Calculated properties

strontium iron silicide SrFe2Si2 [I4/mmm, No. 139] by DFT (r2SCAN) -> net spin moment 0.00 μB per atom
Al2Se2S [Cc, No. 9] by DFT (r2SCAN) -> net spin moment 0.00 μB per atom
zirconium tin oxide ZrSnO3 [R-3, No. 148] by HSE06+D3 -> net spin moment 0.00 μB per atom
BaAu2SiSe4 [I222, No. 23] by DFT (r2SCAN) -> net spin moment 0.00 μB per atom
Pd2MnSn [Fm-3m] by DFT (r2SCAN) -> net spin moment 1.09 μB per atom [observed: saturation moment per atom 1.058 μB (saturation magnetisation)]
YSc(BO3)2 [R-3] by DFT (r2SCAN) -> net spin moment 0.00 μB per atom
LiTaO2 [P63/mmc] by DFT (r2SCAN) -> net spin moment 0.00 μB per atom
NaBa2N [R3m] by DFT (r2SCAN) -> net spin moment 0.00 μB per atom
FeGe [P4/mmm] by DFT (r2SCAN) -> net spin moment 0.00 μB per atom [observed: FeGe (P213): net moment 0.5 μB/atom (on a bulk sample)]
Co3O2F4 [P21/c] by r2SCAN+U -> net spin moment 0.00 μB per atom
lanthanum iridium oxide La2IrO6 [P2_1/c, No. 14] by DFT (r2SCAN) -> net spin moment 0.00 μB per atom
Ti2V4O9 [P-3c1] by r2SCAN+U -> net spin moment 0.00 μB per atom
titanium vanadium oxide Ti6VO12 [P1, No. 1] by r2SCAN+U -> net spin moment 0.26 μB per atom
NiAs-type scandium monotelluride by r2SCAN+D4 -> net spin moment 0.00 μB per atom
hexagonal barium aluminum oxide [P6_3, No. 173] by DFT (r2SCAN) -> net spin moment 0.00 μB per atom
arsenopyrite-type RuSbS by r2SCAN+rVV10 -> net spin moment 0.00 μB per atom
potassium tin selenide K2Sn2Se5 [C2/c, No. 15] by r2SCAN+rVV10 -> net spin moment 0.00 μB per atom
Tl2Fe(SO4)2·6H2O [P2_1/c, No. 14] by r2SCAN+U (remark: the magnetic order is undecided) -> net spin moment 0.13 μB per atom
C2H7B7P2ICl [P2_1/c, No. 14] by DFT (r2SCAN) -> net spin moment 0.00 μB per atom
intermetallic VFe [Pm-3m, No. 221] by DFT (r2SCAN) -> net spin moment 0.41 μB per atom [observed: saturation moment per atom 0.49 μB (CuZn type, 0 K, ordered state)]
Cu2C3N6H6Br2 [P2_1/m, No. 11] by r2SCAN+rVV10 -> net spin moment 0.00 μB per atom
SbHPOCl3F6 [Pnma, No. 62] by r2SCAN+rVV10 -> net spin moment 0.00 μB per atom
TiCo7 [Fm-3m] by DFT-PBEsol -> net spin moment 1.05 μB per atom
Cd2SnSiAs4 [I-4] by r2SCAN+rVV10 -> net spin moment 0.00 μB per atom